How well do first-principles methods describe C5H10N10O2 (P-1)?

Volume. Calculations give 10.2 Å³/atom with r2SCAN+D3(BJ)-ATM, 10.39 Å³/atom with HSE06+D3, 10.14 Å³/atom with rVV10, 10.63 Å³/atom with HSE06+D3(BJ), 9.92 Å³/atom with r2SCAN+rVV10 and 10.1 Å³/atom with r2SCAN+D3(BJ). In the lab it is 10.41 Å³/atom (100 K, diffraction).